Calculated properties

intermetallic MgZr2Pd3 (P4/mmm, #123); GGA-PBEsol; average volume per atom 17.3 Å^3/atom
thallium magnesium bismuth bromide (TlMgBiBr6) (P312, #149); AM05; average volume per atom 34.6 Å^3/atom
sodium scandium bismuth oxide (NaSc2BiO6) (R3, #146), 8 GPa; vdW-DF2; average volume per atom 12.8 Å^3/atom
In2BNP2 (Cm, #8), uniaxially strained by -1.5% along [001]; HISS; average volume per atom 16.6 Å^3/atom
intermetallic Hf5TiIn2 (C222, #21); r2SCAN meta-GGA; average volume per atom 21.2 Å^3/atom
HgSe (C2/m); vdW-DF3-opt2; average volume per atom 25.0 Å^3/atom [measured: HgSe (F-43m): volume 28.15 Å³/atom (diffraction)]
intermetallic Ta2V3Mo (R-3m, #166); HSE06 hybrid DFT; average volume per atom 15.3 Å^3/atom
hafnium zirconium carbide (HfZr2C2) (C2/m, #12); PET-OMAD-S (machine-learned potential); average volume per atom 15.1 Å^3/atom
magnesium boron nitride (P4/mmm, #123), -1% isotropic strain within the (001) plane; PET-OMat-S (machine-learned potential); average volume per atom 10.7 Å^3/atom [measured: unstrained Mg3BN3 (P63/mmc): volume 12.46 Å³/atom (diffraction)]
AgGaTe2 (I-42d), +3% biaxial strain in the (110) plane; r2SCAN meta-GGA; average volume per atom 31.8 Å^3/atom [measured: unstrained AgGaTe2 (I-42d): volume 29.51 Å³/atom (diffraction)]
CdZnGeSe4 (I-4, #82), uniaxially strained by -2.4% along [100]; PET-MAD-S 1.6+D3(BJ) (machine-learned potential); average volume per atom 25.0 Å^3/atom
TiV4W (F-43m), -2% biaxial strain in the (001) plane; GGA-PBEsol; average volume per atom 13.8 Å^3/atom